## PbB2SnO6 [R-3]
SevenNet-0 (machine-learned potential) results
remark: without LO-TO splitting
maximum zone-center phonon frequency (no LO-TO splitting): 1145 cm^-1

## zirconium nitride [Fm-3m], cell parameters taken from TiN
PBEsol results
remark: without LO-TO splitting
maximum zone-center phonon frequency (no LO-TO splitting): 741 cm^-1

## RbGeBr2I [P4/mmm]
PBE results
remark: without LO-TO splitting
maximum zone-center phonon frequency (no LO-TO splitting): 70 cm^-1

## ThB12 [Fm-3m], at 10 GPa
PBEsol results
remark: without LO-TO splitting
maximum zone-center phonon frequency (no LO-TO splitting): 1019 cm^-1

## zinc-blende gallium nitride [F-43m]
SevenNet-0 (machine-learned potential) results
remark: without LO-TO splitting
maximum zone-center phonon frequency (no LO-TO splitting): 471 cm^-1
experimental value: highest zone-centre phonon = 552 cm⁻¹

## Al7P3As2Sb2 [R3m]
GFN1-xTB (tight binding) results
remark: without LO-TO splitting
maximum zone-center phonon frequency (no LO-TO splitting): 460 cm^-1

## In2GaP2Sb [P3m1]
PET-MAD-S 1.6+D3(BJ) (machine-learned potential) results
remark: without LO-TO splitting
maximum zone-center phonon frequency (no LO-TO splitting): 364 cm^-1

## SnZr2O6 [C2]
rigid-ion Morse (force field) results
remark: doubtful; without LO-TO splitting
maximum zone-center phonon frequency (no LO-TO splitting): 1003 cm^-1

## corundum-type gallium oxide, +2% biaxial strain parallel to (0001)
PET-OMat-S (machine-learned potential) results
remark: without LO-TO splitting
maximum zone-center phonon frequency (no LO-TO splitting): 616 cm^-1
experimental value: Ga2O3 (corundum, R-3c): highest zone-centre phonon = 686.7 cm⁻¹ (film, Raman scattering)

## cinnabar cadmium telluride [P3221], cell parameters taken from HgTe
PET-OMAD-S (machine-learned potential) results
remark: doubtful; without LO-TO splitting
maximum zone-center phonon frequency (no LO-TO splitting): 178 cm^-1
experimental value: unstrained CdTe (F-43m): highest zone-centre phonon = 141 cm⁻¹ (Raman scattering)

## sodium phosphide [Fm-3m]
MACE-MPA-0 (machine-learned potential) results
remark: without LO-TO splitting
maximum zone-center phonon frequency (no LO-TO splitting): 204 cm^-1

## SnSi2 [I-4m2]
r²SCAN results
remark: without LO-TO splitting
maximum zone-center phonon frequency (no LO-TO splitting): 444 cm^-1

## TlIn3N4 [P3m1]
GFN1-xTB (tight binding) results
remark: without LO-TO splitting
maximum zone-center phonon frequency (no LO-TO splitting): 455 cm^-1

## Zr2AsN2 [I4/mmm], at 2 GPa
PBEsol results
remark: without LO-TO splitting
maximum zone-center phonon frequency (no LO-TO splitting): 721 cm^-1

## TaWN2 [Pmm2]
PET-OMat-S (machine-learned potential) results
remark: without LO-TO splitting
maximum zone-center phonon frequency (no LO-TO splitting): 591 cm^-1

## ordered In0.5Ga0.5P0.5As0.5 [P3m1], +2.25% strain applied along the [0001] axis
PET-OMAD-S (machine-learned potential) results
remark: without LO-TO splitting
maximum zone-center phonon frequency (no LO-TO splitting): 317 cm^-1